According to PET-MAD-S 1.6 (machine-learned potential), a neutral Mo vacancy (site 2 of 2) in MoN (P63/mmc) (under -1% of biaxial strain in the (0001) plane, 32-atom cell, Mo-rich) has a formation energy E$_f$ of -0.15 eV. According to PBEsol, the (100) surface of CsTlP2S6 (Imm2) (7.1 Å film) has an electron affinity (EA) of 3.90 eV. At the PBEsol level, a (010) slab of C54 TiSi$_2$ (10.2 Å thick film) shows a surface formation energy of 2.20 J/m^2. According to r²SCAN, a (10$\bar{1}$0) slab of wurtzite InN (9.2 Å thick film) has a calculated bandgap of 0.47 eV. In the lab, bulk InN (wurtzite, P63mc) shows a band gap of 0.7 eV (298 K, approximate). According to PBE, a neutral Nb-on-Mo antisite defect in NbMoS$_4$ (P$\bar{6}$m2) (24-site supercell, all Δμ = 0 relative to the elemental phases) (remark: doubtful: it includes the strain energy of another functional's geometry) has a formation energy E$_f$ of -0.49 eV. At the rVV10 level, a sheet of WTe2 (Pmn21) (2 layers) (remark: doubtful: the result may have an error that comes from the set-up or the analysis) shows an E$_{vac}$ − E$_F$ of 4.50 eV. As measured, WTe2 (Pmn21) has a work function of 4.9 eV ((001) face, laser ARPES). At the HSE06@PBE level, a neutral Si interstitial in CdZnSi2O6 (R3) (40-atom cell) shows a calculated widest DOS gap near the Fermi level E$_F$ of 1.890 eV and a calculated energy of the lowest unoccupied state relative to the highest occupied state of 1.474 eV. According to PW91, the (001) surface of anatase-type ZrO2 (I41/amd) (13.5 Å film) (remark: doubtful: it includes the strain energy of another functional's geometry) has a surface formation energy of 1.09 J/m^2. Experimentally, ZrO2 (monoclinic, P21/c) has a mean surface energy of 1.9 J/m² (surface enthalpy, derived from calorimetric data). According to LDA, AuCuIn$_8$ (C222) (remark: doubtful) has a DOS within ~0.2 eV of E$_F$ of 0.363 states/eV per atom. According to LDA, a neutral W-on-Mo antisite (site 2 of 2) in NbWMo2S8 (Pmm2) (24-atom cell) has a DOS within ~0.4 eV of E$_F$ of 0.299 states/eV per atom. According to PBEsol, Al5P3As2 (R3m) has a lowest zone-center optical phonon frequency (negative if imaginary) of 54.64 cm^-1. According to LDA, a sheet of MnPSe3 (C2/m) (2 layers) has a DOS within ~0.2 eV of E$_F$ of 0.365 states/eV per atom, a spin polarization near E$_F$ of 43.34 % and a largest atomic spin magnetic moment of 4.440 Bohr magnetons. According to PBE, InAlO$_3$ (R3m) has a cell parameter a of 3.276 Å, a lattice constant c of 18.14 Å, a density of 5.609 g/cm³, a mean NN distance of 1.957 Å and a shortest interatomic contact of 1.891 Å. According to PBE, GaAlO$_3$ (Cm) has a calculated bandgap of 3.05 eV. Experimentally, GaAlO3 (alloy, R-3c) has a band gap of 6.45 eV (film, XPS energy-loss onset). At the PBEsol level, Si substituting for C in Nb5C2N3 (P-6m2) (1 in 8) shows a cell parameter a of 2.991 Å, a lattice constant c of 14.41 Å, an average distance from the dopant site to its 6 nearest neighbors of 2.383 Å and a relative change in mean atomic volume of 2.484 %. At the LDA level, the (010) surface of TiNiAl4 (Amm2) (3.9 Å film) shows an E$_{vac}$ − E$_F$ of 4.10 eV. At the MACE-MPA-0 (machine-learned potential) level, a neutral Ba vacancy in cubic BaSnO3 (Pm-3m) (35-atom cell, from the pure elements) shows a formation energy E$_f$ of 7.99 eV. At the TPSS level, NbAl$_{12}$ (Im$\bar{3}$) shows a DOS within ~0.4 eV of E$_F$ of 0.462 states/eV per atom. At the r²SCAN level, ordered CuBr$_{0.75}$Cl$_{0.25}$ (P$\bar{4}$3m) shows a refractive index difference n$_e$ − n$_o$ of 0.000. At the LDA level, a substitutional P impurity at the Te site in InGa$_3$TeSe$_3$ (P3m1) (-0.75% biaxial strain in the (0001) plane (indexed on the ordered cell), 1 in 4) (remark: doubtful) shows a net magnetic moment of the simulation cell (spin only) of 0.000 Bohr magnetons and a largest atomic spin magnetic moment of 0.000 Bohr magnetons. According to LDA, a substitutional As impurity at the Te site (site 3 of 7) in GeSc$_2$Sb$_2$Te$_7$ (P3m1) (1 in every 21 substituted) (remark: doubtful: it includes the strain energy of another functional's geometry) has a substitution energy E$_{sub}$ of 1.27 eV. According to HSE06@PBE, the neutral H vacancy in SrHBr (P4/nmm) (24-atom simulation cell) has a calculated widest DOS gap near the Fermi level E$_F$ of 3.054 eV, a calculated energy of the lowest unoccupied state relative to the highest occupied state of 1.562 eV, a net magnetic moment of the simulation cell (spin only) of 1 Bohr magnetons and a largest atomic spin magnetic moment of 0.037 Bohr magnetons. At the PBEsol level, the (11-20) surface of FePd (R-3m) (8.0 Å film) shows a magnetic moment of 1.66 μB per atom. According to LDA, a 2D sheet of 3R-MoS$_2$ (3-layer slab) (remark: doubtful) has an electron affinity (EA) of 4.46 eV. When MoS2 (P63/mmc) is measured, the electron affinity is 4 eV. At the PBE+D3(BJ) level, Zr$_2$Sn$_2$S$_7$Se (P3m1) shows a G$_{VRH}$ of 22.90 GPa, a VRH-averaged elastic modulus E of 57.18 GPa, an elastic stiffness constant C$_{11}$ of 128.0 GPa and an elastic stiffness constant C$_{12}$ of 30.43 GPa. According to WC, RuCuGa$_4$ (Pmmm) has a DOS within ~0.4 eV of E$_F$ of 0.374 states/eV per atom. According to LDA, a neutral Hf vacancy in HfTa2C3 (P-3m1) (24-atom cell) has a DOS within ~0.4 eV of E$_F$ of 0.266 states/eV per atom. At the PBEsol level, CaZnCu$_4$ (Cmmm) shows an average distance from Cu to its 6 nearest neighbors of 2.497 Å. At the PET-OMat-S (machine-learned potential) level, Pb$_2$ZrTiO$_6$ (I4mm) shows a V/N of 14.1 Å³/atom. According to PBEsol, a (11$\bar{2}$0) slab of NaBiS$_2$ (R$\bar{3}$m) (8.1 Å thick film) has a mean NN distance of 2.621 Å, a film thickness (nucleus to nucleus) of 5.946 Å and a shortest interatomic contact of 2.561 Å. According to HSE06, a (001) slab of open-framework Si (Si24) (Cmcm) (6.3 Å slab, dangling bonds saturated with H) has an electron affinity (EA) of 3.52 eV. At the PBEsol level, tiemannite (HgSe) shows a V/N of 29.0 Å³/atom. As measured, it has a volume of 27.98 Å³/atom (diffraction).